First-principles data

Task: estimate the r²SCAN result for C<sub>7</sub>H<sub>6</sub>N<sub>2</sub> (space group P2<sub>1</sub>) (pressure: 0.5 GPa) (remark: doubtful).
Answer: electron effective mass m* 2.94 m_0

Task: estimate the GGA-PBEsol result for Gd2Mn2O7 (space group C2/m).
Answer: distance from gadolinium to the closest atom in its first coordination shell 2.269 Å and distance from gadolinium to the furthest atom in its first coordination sphere 2.329 Å

Q: What does N12-SX give for Pt<sub>2</sub>S<sub>2</sub>Se<sub>4</sub>Zr (space group P-3m1)?
A: The calculated minimum vertical band gap is 0.942 eV.

Task: estimate the GGA-PBEsol result for BHf<sub>4</sub>P<sub>3</sub> (space group Pm-3m).
Answer: electronic density of states near the Fermi level (within about 0.2 eV) 0.359 states/eV per atom

Q: What does GGA-PBEsol give for AlInNi<sub>2</sub>Ta<sub>2</sub> (space group P-4m2) (using the Ta<sub>2</sub>Pt<sub>2</sub>AlIn cell parameters)?
A: The incompressibility is 83 GPa.

Experimentally, CdP2 (P43212) at ambient pressure has a band gap of 2.02 eV (single crystal, 293 K).
Q: What does HSE give for CdP<sub>2</sub> (space group Pna2<sub>1</sub>) (pressure: 3 GPa)?
A: The calculated minimum vertical band gap is 2.539 eV and the reciprocal of the direction-averaged inverse hole effective mass is 0.542 m_0.

Q: What does HSE give for Cd<sub>4</sub>STe<sub>3</sub> (space group R3m)?
A: The calculated bandgap energy is 1.12 eV.

Experiment gives Co (A1, Fm-3m) a band gap of 0 eV (metallic, no gap).
Task: estimate the r²SCAN result for dhcp Co (NM calculation).
Answer: calculated bandgap energy 0.00 eV

Q: What does PET-MAD-S 1.6 (machine-learned potential) give for Al<sub>2</sub>Mg<sub>2</sub>Tl (space group P2/m)?
A: The minimum optical phonon frequency ω<sub>min</sub> at the Γ point (imaginary modes negative) is 51.31 cm⁻¹.

Task: estimate the MACE-MPA-0 (machine-learned potential) result for CaO<sub>8</sub>SrY<sub>4</sub> (space group F-43m).
Answer: arithmetic mean of the Voigt and Reuss shear moduli 42.86 GPa, Young's modulus (Voigt–Reuss–Hill average) 113.5 GPa, elastic constant C<sub>11</sub> 145.5 GPa, elastic constant C<sub>12</sub> 88.36 GPa, elastic constant C<sub>44</sub> 56.27 GPa and isotropic Poisson ratio (VRH) 0.324

Q: What does HSE give for CaSiF6 (space group R-3) (+2% uniaxial strain along [0001], other dimensions held)?
A: The calculated bandgap energy is 9.68 eV.

Q: What does PBEsol0 give for Sr3GeO (space group Pnma) (remark: doubtful: the k-mesh, or the interpolation on it, may be too coarse)?
A: The calculated bandgap energy is 1.37 eV.

Task: estimate the HSE result for YPdAs2 (space group P4/nmm).
Answer: electronic density of states near the Fermi level (within about 0.2 eV) 0.549 states/eV per atom

Task: estimate the WC result for Au<sub>2</sub>Nb (space group P6/mmm) (ε<sub>biax</sub> = +1% in the (0001) plane) (remark: doubtful).
Answer: average Fermi velocity 5.535 10⁵ m/s

Task: estimate the PBEsol+SOC result for AuRu<sub>4</sub>Tb (space group F-43m) (using the TbMn<sub>4</sub>Au cell parameters).
Answer: net spin moment 0.89 μB/atom

Experimentally, AuSb2 (Fm-3m) has a volume of 24.57 Å³/atom (diffraction).
Q: What does AM05 give for AuSb2 (space group Fm-3m)?
A: The mean atomic volume is 25.9 Å3/atom.